Calculated properties

PET-OMAD-S (machine-learned potential) gives tetragonal CsRbMg₂Sb₂ (P4mm, tetragonal) a volume of 34 Å³ per atom.
PBEsol gives V2IrCu (P4/mmm) a phonon-limited resistivity at 300 K of 52 μΩ cm.
r²SCAN gives IrAs2 (P21/c) (on the lattice of CoAs2) a mean distance to the nearest neighbour of 2.336 Å and a mean distance from the Ir site to its 6 nearest neighbours of 2.374 Å.
HSE06 predicts that monoclinic HgZnTe₂ (Cm, monoclinic) has a calculated band gap of 0.9 eV.
RPA@r²SCAN gives trigonal SrAg₂Se₂ (P3̄m1, trigonal) a formation energy of -1.0 eV per atom.
PBEsol+D3(BJ) predicts that orthorhombic AuBiOTe (Cmme, orthorhombic) (at 1.5 GPa) has a volume of 20 Å³ per atom.
r²SCAN gives tetragonal Sr₄Ti₃O₁₀ (I4/mmm, tetragonal) (-1.6% biaxial strain in the (110) plane) (remark: without LO-TO splitting) a highest zone-center phonon of 783 cm⁻¹.
HSE06 gives rhombohedral CdHgZn₂S₄ (R3m, rhombohedral) a formation energy of -0.7 eV per atom.
LDA predicts that Cu2HgSnSeTe3 (Cm) has a calculated band gap of 0.0 eV.
PET-OMat-S (machine-learned potential) gives tetragonal HfPd₆Zn (P4/mmm, tetragonal) (remark: without LO-TO splitting) a highest zone-center phonon of 197 cm⁻¹.
HSE06 predicts that trigonal MgCu₂ZnGa₂ (P3̄m1, trigonal) has a calculated band gap of 0.0 eV.
LDA predicts that rhombohedral Mg₂RuGa₃ (R3̄m, rhombohedral) has a formation energy of -0.3 eV per atom.
HSE06 gives rhombohedral MgLa₂SiO₆ (R3̄, rhombohedral) a calculated band gap of 5.4 eV.
r²SCAN gives tetragonal RhNiCd₂ (P4/mmm, tetragonal) a lowest optical phonon at the zone centre (negative if imaginary) of 53.06 cm⁻¹.
PBEsol predicts that tetragonal PtAl₄Si (P4/mmm, tetragonal) has a density of states within about 0.2 eV of the Fermi level of 0.278 states/eV per atom, a shear modulus (Hill average) of 49.79 GPa, a Young's modulus (Hill average) of 129.7 GPa, an elastic constant C11 of 166.2 GPa, an elastic constant C12 of 88.16 GPa and an elastic constant C13 of 83.62 GPa.
r²SCAN gives tetragonal Nb₅Mn (P4/mmm, tetragonal) a volume of 17 Å³ per atom.
r²SCAN predicts that monoclinic Cs₂SrZn₂Se₃S (Cm, monoclinic) has an electron effective mass of 0.29 electron masses.
HISS predicts that monoclinic RhTeS₂ (C2/m, monoclinic) (remark: without LO-TO splitting) has a highest zone-center phonon of 386 cm⁻¹.
r²SCAN+SOC predicts that tetragonal Ti₂Ru₃AgAl₂ (P4/mmm, tetragonal) has a volume of 14 Å³ per atom.
HSE06 predicts that rhombohedral MgAl₂TiO₆ (R3, rhombohedral) (-1.2% uniaxial strain along [0001]) has a volume of 9 Å³ per atom.
PET-OMat-S+D3(BJ) (machine-learned potential) gives trigonal MgHg₂ZnTe₄ (P3m1, trigonal) a formation energy of -0.3 eV per atom.
TPSSh gives orthorhombic LuCuSe₂ (Pnma, orthorhombic) (on the lattice of ScCuSe2) a calculated band gap of 1.8 eV.
In experiments on unstrained SrCuO2 (Cmcm), the density is 5.32 g/cm³ (single crystal, X-ray density). In experiments on unstrained SrCuO2 (P4/mmm), a = 3.926, c = 3.432 Å (powder). r²SCAN gives tetragonal SrCuO₂ (+1.6% biaxial strain in the (001) plane) a lattice constant a of 3.968 Å, a lattice constant c of 3.422 Å, a density of 5.646 g/cm³, a mean distance to the nearest neighbour of 2.143 Å, a shortest distance from Sr to its first shell of neighbours of 2.620 Å and a longest distance from Sr to its first shell of neighbours of 2.620 Å.
r²SCAN predicts that Sr5SeS3Te (Cm) has a formation energy of -2.3 eV per atom.
SevenNet-0 (machine-learned potential) predicts that monoclinic PbBiO₂F (P2₁/m, monoclinic) has a formation energy of -1.6 eV per atom.
rev-vdW-DF2 predicts that CdI2-type hafnium disulfide (remark: doubtful: two programs disagree under rev-vdW-DF2) has a volume of 22 Å³ per atom.
PET-OMAD-S+D3(BJ) (machine-learned potential) predicts that rhombohedral In₃Ga₂Al₂P₇ (R3m, rhombohedral) has a lowest optical phonon at the zone centre (negative if imaginary) of 32.89 cm⁻¹.
MS-B86bl predicts that orthorhombic TiNbN₂ (Pmma, orthorhombic) has a volume of 10 Å³ per atom.
r²SCAN+D3(BJ)-ATM gives monoclinic YSeO₃F (P2₁/m, monoclinic) (+1.5% uniaxial strain along [100]) a calculated band gap of 4.3 eV.
PBEsol predicts that rhombohedral Ti₂NiAl₃ (R3̄m, rhombohedral) has a bulk modulus of 137 GPa.
PBEsol predicts that cubic Mo₃Rh (Pm3̄n, cubic) has a Poisson's ratio (Hill average) of 0.335, a longitudinal speed of sound in a polycrystal of 6.262 km/s, a transverse speed of sound in a polycrystal of 3.118 km/s and an elastic Debye temperature of 422.8 K.
LDA predicts that orthorhombic ZnSb₂ (Immm, orthorhombic) (on the lattice of MgSb2) has a calculated band gap of 0.0 eV.